Simulation summary

## FeCrO3 (space group R-3), start: HSE06
G0W0@HSE06 results
QP energy gap Eg from HSE06-based G0W0: 3.05 eV
smallest same-spin direct gap from G0W0 on top of HSE06: 3.10 eV
splitting between majority- and minority-spin conduction band edges in HSE06-based G0W0: 2.12 eV
VBM spin splitting (G0W0, HSE06 starting point): 1.01 eV
observed: FeCrO3 (alloy, R-3c): band gap = 1.67 eV (diffuse reflectance at room temperature)

## nickel trifluoride (space group R-3), start: HSE06
G0W0@HSE06 results
QP energy gap Eg from HSE06-based G0W0: 3.13 eV
smallest same-spin direct gap from G0W0 on top of HSE06: 3.23 eV
splitting between majority- and minority-spin conduction band edges in HSE06-based G0W0: 0.07 eV
VBM spin splitting (G0W0, HSE06 starting point): 0.68 eV

## CuCrF6 (space group R-3), start: HSE06
G0W0@HSE06 results
QP energy gap Eg from HSE06-based G0W0: 2.20 eV
smallest same-spin direct gap from G0W0 on top of HSE06: 2.20 eV
splitting between majority- and minority-spin conduction band edges in HSE06-based G0W0: 4.31 eV
VBM spin splitting (G0W0, HSE06 starting point): 2.73 eV

## ilmenite-type NiMnO3, start: HSE06
G0W0@HSE06 results
QP energy gap Eg from HSE06-based G0W0: 3.50 eV
smallest same-spin direct gap from G0W0 on top of HSE06: 3.57 eV
splitting between majority- and minority-spin conduction band edges in HSE06-based G0W0: 0.21 eV
VBM spin splitting (G0W0, HSE06 starting point): 0.09 eV
observed: NiMnO3 (rhombohedral, R-3): band gap = 2.2 eV (nanostructure, UV-visible absorption)

## AgMnF3 (space group R-3c), start: HSE06
G0W0@HSE06 results
QP energy gap Eg from HSE06-based G0W0: 4.81 eV
smallest same-spin direct gap from G0W0 on top of HSE06: 4.90 eV
splitting between majority- and minority-spin conduction band edges in HSE06-based G0W0: 0.00 eV
VBM spin splitting (G0W0, HSE06 starting point): 0.00 eV

## Ni2InRuO6 (space group R3), start: HSE06
G0W0@HSE06 results
QP energy gap Eg from HSE06-based G0W0: 1.94 eV
smallest same-spin direct gap from G0W0 on top of HSE06: 2.11 eV
splitting between majority- and minority-spin conduction band edges in HSE06-based G0W0: 1.82 eV
VBM spin splitting (G0W0, HSE06 starting point): 0.37 eV

## cubic perovskite cesium manganese trifluoride, start: HSE06
G0W0@HSE06 results
QP energy gap Eg from HSE06-based G0W0: 8.29 eV
smallest same-spin direct gap from G0W0 on top of HSE06: 8.32 eV
splitting between majority- and minority-spin conduction band edges in HSE06-based G0W0: 0.00 eV
VBM spin splitting (G0W0, HSE06 starting point): 0.00 eV

## Ag3Ni2F7 (space group Cm), start: HSE06
G0W0@HSE06 results
QP energy gap Eg from HSE06-based G0W0: 4.64 eV
smallest same-spin direct gap from G0W0 on top of HSE06: 4.99 eV
splitting between majority- and minority-spin conduction band edges in HSE06-based G0W0: 0.00 eV
VBM spin splitting (G0W0, HSE06 starting point): 0.04 eV

## GaCrV2O6 (space group R3), start: HSE06
G0W0@HSE06 results
QP energy gap Eg from HSE06-based G0W0: 2.99 eV
smallest same-spin direct gap from G0W0 on top of HSE06: 3.01 eV
splitting between majority- and minority-spin conduction band edges in HSE06-based G0W0: 0.79 eV
VBM spin splitting (G0W0, HSE06 starting point): 1.27 eV

## FeCrF6 (space group R-3), start: HSE06
G0W0@HSE06 results
QP energy gap Eg from HSE06-based G0W0: 6.01 eV
smallest same-spin direct gap from G0W0 on top of HSE06: 6.01 eV
splitting between majority- and minority-spin conduction band edges in HSE06-based G0W0: 2.38 eV
VBM spin splitting (G0W0, HSE06 starting point): 1.69 eV